Simulation summary

tetragonal BaSr3Sb2O(100) slab (I4mm), 12.4 Å film | BLYP+D3 | computed Eg: 0.00 eV
monoclinic Pt4CuSn(100) slab (C2/m), 4.4 Å film | HSE03+SOC | computed Eg: 0.00 eV
La3B2N4, (100) slab, about 7 Å thick, with Y for the outermost La | HISS | computed Eg: 0.00 eV
BeHfSi (P63/mmc), (11-20) surface, 9.2 Å film | r²SCAN | computed Eg: 0.00 eV
triclinic MgZn4Cd3S2Se2Te4 (P1) | r²SCAN | computed Eg: 1.66 eV
Mo4Rh5Zn (P4/mmm), (110) surface, 7.7 Å film | HSE | computed Eg: 0.00 eV
tetragonal KTlSe2 (I4/mcm) | HSE | computed Eg: 1.97 eV
MgV2O6 (C2/m) | DD-RSH-CAM | computed Eg: 5.67 eV
monoclinic CdAs2 (cadmium diarsenide) (P2_1/c), (001)-oriented surface, 12.3 Å film | HSEsol | computed Eg: 0.57 eV [expt.: bulk CdAs2 (I4122): band gap = 1.0 eV (approximate value, crystalline)]
cubic ScZrPtPd(110) slab (F-43m), 7.0 Å film | GGA-PBEsol | computed Eg: 0.00 eV
NbFe2In (Fm-3m), (110) surface, 6.4 Å film | r²SCAN | computed Eg: 0.00 eV
orthorhombic Sr2Au2Al (Fdd2) | MS1 | computed Eg: 0.00 eV
monoclinic MgCd2ZnTe3S (Cm) | HSE | computed Eg: 1.82 eV
tetragonal LaAgSb2 (P4/nmm) | r²SCAN | computed Eg: 0.00 eV [expt.: band gap = 0 eV (a metal, no gap)]
monoclinic Cu2CdIn2Se5(010) slab (Cm), 6.2 Å film | HSE12 | computed Eg: 0.51 eV
Pt3PdS8 (R-3m) | r²SCAN | computed Eg: 0.69 eV
trigonal RuNi(11-20) slab (P3m1), 6.6 Å film | HISS | computed Eg: 0.00 eV
tetragonal WRhPt(100) slab (I4mm), 4.1 Å film | GGA-PBEsol | computed Eg: 0.00 eV
orthorhombic HfTi2C(100) slab (Cmmm), 11.4 Å film | r²SCAN+SOC | computed Eg: 0.00 eV
Rb2K2BeAs2, (11-20) slab, about 8 Å thick (on the ordered crystal's own axes), with Zn for the outermost Be | HSE | computed Eg: 0.77 eV
BaRh2F12 (P-1), sheet, 1 layer | HSE06+D3(BJ) | computed Eg: 2.03 eV
FrLuSe2, (11-20) slab, about 8 Å thick (on the ordered crystal's own axes), with Tl for the outermost Fr | r²SCAN | computed Eg: 1.87 eV
tetragonal Pt2AgGa2(100) slab (P4/mbm), 7.4 Å film | GGA-PBEsol | computed Eg: 0.00 eV
hexagonal Nb2FeGa3(10-10) slab (P6_3/mmc), 13.1 Å film | GGA-PBEsol | computed Eg: 0.00 eV
NbCoCuIn (F-43m), (110) surface, 6.5 Å film | r²SCAN | computed Eg: 0.00 eV
Mg2STe (P3m1) | r²SCAN-L | computed Eg: 2.02 eV
tetragonal Mg4SiGe (P4/mmm) | GW (G0W0@HSE06) | computed Eg: 0.50 eV
monoclinic CoRuCu16 (C2/m) | r²SCAN | computed Eg: 0.00 eV
orthorhombic TiTaMo3 (Fmm2) | HSE | computed Eg: 0.00 eV
orthorhombic TaVGe(010) slab (Pnma), 3.4 Å film | r²SCAN | computed Eg: 0.00 eV
cubic NbWCo4 (F-43m) | HSE | computed Eg: 0.00 eV
triclinic Si2Te2I (P-1), nanosheet, 2 layers | HSE12 | computed Eg: 2.37 eV